{"formula": "FeCN2", "sg": "P63/mmc", "case": "(11-20) surface, 4.6 Å film", "xc": "PBEsol", "remark": "not the ground state", "work function [eV]": 4.59}
{"formula": "Nb2GaC MAX phase(11-20) surface", "case": "t_film = 4.7 Å", "xc": "optPBE-vdW", "density of states within about 0.2 eV of the Fermi energy [states/eV per atom]": 0.513}
{"formula": "gamma-CsPbI3", "sg": "Pnma", "case": "(010) surface, 9.5 Å film", "xc": "LAK", "VBM depth below vacuum [eV]": 5.94, "observed": "CsPbI3 (orthorhombic perovskite, Pnma): ionisation energy = 6.25 eV (film, UPS with fitted band onset)"}
{"formula": "Zr2Ta2WC5", "sg": "C2/m, No. 12", "case": "neutral C vacancy (next to 2 Ta and 4 Zr), 30 atoms per supercell", "xc": "HSE06", "density of states within about 0.4 eV of the Fermi energy [states/eV per atom]": 0.257}